Computed values

formula  space group  system  observed  functional  result
T-YTaO4  -  -  -  MN12-SX  onset of strong absorption (10 per μm) 6.633 eV; reflectance at 589 nm 11.56 %; refractive index at 589 nm 2.030; extinction coefficient at 589 nm 0.000; refractive index at 193 nm 2.666; extinction coefficient at 193 nm 0.015
D024 TiPd3  -  -  formation enthalpy -260 kJ/mol  r2SCAN meta-GGA  formation energy -0.7 eV per atom
tetragonal RuRh3  I4/mmm, tetragonal  neutral antisite ruthenium on the rhodium sublattice (site 1 of 2), cell size N_atoms = 32  -  r2SCAN meta-GGA  density of states within about 0.4 eV of the Fermi level 1.163 states/eV per atom
triclinic Cd4As7P  P1, triclinic  -  -  DFT (PBEsol)  energy of mixing from CdP2 and CdAs2 in the Pna21 structure 8.354 meV/atom